Calculated properties

| Compound | Symmetry | Method | Result | experimental value |
|---|---|---|---|---|
| PbAl2I2Br6 | C2/m | rev-vdW-DF2 | density 4.13 g/cm³; energy above competing phases 34 meV/atom | - |
| rock-salt YN | Fm-3m | DFT (r2SCAN) | volume 15 Å³/atom | volume 14.65 Å³/atom (diffraction) |